{"compound": "monoclinic yttrium aluminum niobium oxide YAlNb2O8", "space_group": "C2", "method": "r2SCAN", "enthalpy of formation [eV/atom]": -3.22}
{"compound": "Cs2HgF5", "space_group": "P4/mmm", "method": "optB88-vdW", "density of states N(E) averaged over approximately EF ± 0.4 eV [states/eV per atom]": 0.446}
{"compound": "orthorhombic TiAl2 intermetallic", "space_group": "Cmmm", "system": "Na(Ti) center, sublattice concentration 1/12", "method": "PET-MAD-S 1.6 (machine-learned potential)", "ΔE_sub [eV]": 2.58}
{"compound": "Pt3S2Se2Te2", "space_group": "C2/m", "system": "neutral Pt interstitial, 27-atom cell", "method": "TM", "density of states N(E) averaged over approximately EF ± 0.4 eV [states/eV per atom]": 0.297}
{"compound": "rhombohedral rubidium lanthanum selenide RbLaSe2(11-20) surface", "space_group": "R-3m", "system": "thickness t = 4.4 Å", "method": "r2SCAN", "conduction band minimum below the vacuum level [eV]": 1.83}
{"compound": "tetragonal ScMn2Al5 intermetallic", "space_group": "I4/mmm", "system": "Al(Sc)^0 center, supercell of 32 atoms", "method": "PBEsol", "density of states N(E) averaged over approximately EF ± 0.4 eV [states/eV per atom]": 0.526, "spin polarisation near the Fermi level [%]": -21.03, "net μ_spin per cell [Bohr magnetons]": 17.07, "largest atomic spin magnetic moment [Bohr magnetons]": 2.222}
{"compound": "fluorite-type Ga2Au(1 1 1) surface", "system": "thickness t = 10.5 Å", "method": "LDA", "density of states N(E) averaged over approximately EF ± 0.2 eV [states/eV per atom]": 0.443}
{"compound": "trigonal indium gallium aluminum antimonide InGaAlSb3", "space_group": "P3m1", "system": "V(In)^0 center (site 2 of 2), 36-site supercell, all Δμ = 0 relative to the elemental phases", "method": "r2SCAN+D3(BJ)-ATM", "remark": "doubtful", "energy of formation [eV]": 2.21}
{"compound": "La4AgZn3", "space_group": "P4/mmm", "system": "Sc substituting for La (next to 4 Ag, 6 La and 4 Zn), 1 in 16", "method": "r2SCAN", "density of states N(E) averaged over approximately EF ± 0.4 eV [states/eV per atom]": 0.908}
{"compound": "CrB-type titanium monoboride(1 0 0) surface", "system": "thickness t = 6.5 Å", "method": "r2SCAN", "nearest-neighbor distance averaged over all atoms [Å]": 2.013, "geometric slab thickness excluding atomic radii [Å]": 4.814, "shortest interatomic distance d_min [Å]": 1.730}
{"compound": "triclinic Co8P8Te5Se3", "space_group": "P1", "method": "PBEsol", "enthalpy of formation [eV/atom]": -0.46}
{"compound": "h-yttrium indium oxide", "system": "Lu(Y) center (site 2 of 2), sublattice concentration 1/6", "method": "MACE-MPA-0 (machine-learned potential)", "ΔE_sub [eV]": -0.17}
{"compound": "monoclinic lanthanum yttrium antimonide LaY5Sb6", "space_group": "C2/m", "system": "Sr(Y) center (site 3 of 3), sublattice concentration 1/15", "method": "PBEsol", "ΔE_sub [eV]": 0.92}
{"compound": "Ta5W4Cu", "space_group": "P4/mmm", "system": "(101) surface, 12.6 Å film", "method": "r2SCAN", "density of states N(E) averaged over approximately EF ± 0.2 eV [states/eV per atom]": 0.802}
{"compound": "tetragonal Ti4Mo intermetallic", "space_group": "I4/m", "system": "(1 0 0) surface plane, thickness t = 7.2 Å", "method": "r2SCAN+rVV10", "surface formation energy [J/m2]": 2.62}
{"compound": "WB", "space_group": "P21/m", "lab value": "WB (Cmcm): band gap = 0 eV (a metal, no gap)", "method": "PBEsol", "calculated bandgap energy [eV]": 0.00}
{"compound": "trigonal Zn7MgS5Se3", "space_group": "P3m1", "system": "P(S) center (site 5 of 5), sublattice concentration 1/15", "method": "PBEsol", "ΔE_sub [eV]": 2.57}
{"compound": "monoclinic Sb4O5Cl2", "space_group": "P21/c", "system": "F(Cl) center, sublattice concentration 1/8", "method": "LDA", "remark": "doubtful: it includes the strain energy of another functional's geometry", "ΔE_sub [eV]": -1.62}
{"compound": "monoclinic Ga3Al3S6Te2Se", "space_group": "Cm", "method": "PET-OMat-S (machine-learned potential)", "volume [A^3/atom]": 25.0}
{"compound": "cubic MnSb2 (manganese diantimonide)", "space_group": "Pa-3", "system": "(0 0 1) surface plane, thickness t = 12.9 Å", "method": "r2SCAN", "remark": "doubtful", "work function [eV]": 4.19}
{"compound": "monoclinic NbW4 intermetallic", "space_group": "C2/m", "system": "(1 0 0) surface plane, thickness t = 6.5 Å", "method": "HSE06", "calculated bandgap energy [eV]": 0.00}
{"compound": "kotulskite (palladium monotelluride)", "space_group": "P63/mmc", "system": "(10-10) surface plane, thickness t = 10.8 Å", "method": "rev-vdW-DF2", "surface formation energy [J/m2]": 0.66}
{"compound": "orthorhombic cesium rubidium fluoride CsRb3F8", "space_group": "Immm", "method": "PBEsol", "enthalpy of formation [eV/atom]": -1.73}
{"compound": "tetragonal hafnium selenide HfSe", "space_group": "I41md", "system": "Bi(Hf) center, sublattice concentration 1/18", "method": "PBEsol", "ΔE_sub [eV]": 4.00}
{"compound": "TiRh3", "space_group": "Pm-3m", "system": "Ca substituting for Rh, 1 in 24", "method": "HSE06", "ΔE_sub [eV]": 2.68}
{"compound": "tetragonal LaAuGa6 intermetallic", "space_group": "P4/mmm", "method": "r2SCAN-L", "density of states N(E) averaged over approximately EF ± 0.4 eV [states/eV per atom]": 0.284}
{"compound": "monoclinic potassium gallium selenide KGaSe2", "space_group": "C2/c", "method": "SCAN+rVV10", "remark": "doubtful: it includes the strain energy of another functional's geometry", "enthalpy of formation [eV/atom]": -1.02}
{"compound": "trigonal Sn2GeSe3(11-20) surface", "space_group": "P3m1", "system": "thickness t = 6.2 Å", "method": "HSE06", "VBM depth below vacuum [eV]": 4.92}
{"compound": "orthorhombic MoP2 (molybdenum diphosphide)", "space_group": "Cmc21", "system": "Sb(P) center (4-fold site), sublattice concentration 1/24", "method": "r2SCAN", "ΔE_sub [eV]": 1.64}
{"compound": "orthorhombic gold tin antimonide AuSn4Sb3", "space_group": "Pmn21", "system": "In(Sn) center (site 1 of 3), sublattice concentration 1/16", "method": "LDA", "remark": "doubtful: it includes the strain energy of another functional's geometry", "ΔE_sub [eV]": -0.04}
{"compound": "tetragonal sodium technetium oxide Na4TcO5", "space_group": "I4", "method": "AM05", "density of states N(E) averaged over approximately EF ± 0.4 eV [states/eV per atom]": 0.481}
{"compound": "cubic GaPu3", "method": "PBEsol+SOC", "remark": "not the ground state", "magnetic moment [μB/atom]": 3.52}